PBE+U run on monoclinic HfZr₃O₈ in Cm (remark: doubtful) finished: hole mass (harmonic mean over directions) = 3.785 m_e
r2SCAN run on monoclinic WRu₃O₈ in P2/m, (001) biaxial strain, ε = +4.5% finished: volume = 10.9 Å³ per atom
PBEsol run on triclinic Li₂NiW₂O₈ in P1̄, (010) biaxial strain, ε = -0.5% finished: volume = 10.1 Å³ per atom [measured: unstrained Li2NiW2O8 (P-1): volume 10.34 Å³/atom (diffraction)]
LDA run on orthorhombic LiLaVAs₂ in Pmmm, (100) biaxial strain, ε = +2.4% finished: net magnetic moment = 0.38 μB per atom
PBE+D3(BJ) run on GeSiC2 in P-6m2, +1.5% biaxial strain in the (0001) plane finished: calculated band gap = 1.23 eV
PBE run on hexagonal ZnS in P6₃mc, uniaxial strain ∥ [0001]: +0.75% finished: calculated smallest direct gap = 2.436 eV [measured: unstrained ZnS (F-43m): band gap 3.7 eV (295 K, optical transmission)]
PET-MAD-S 1.6 (machine-learned potential) run on rhombohedral In₄S₃Se₃ in R32, (101̄0) biaxial strain, ε = -3.6% finished: lowest optical phonon at the zone centre (negative if imaginary) = 50.23 cm⁻¹
PBEsol run on orthorhombic MgNiF₄ in Cmmm finished: mean electron effective mass = 2.08 electron masses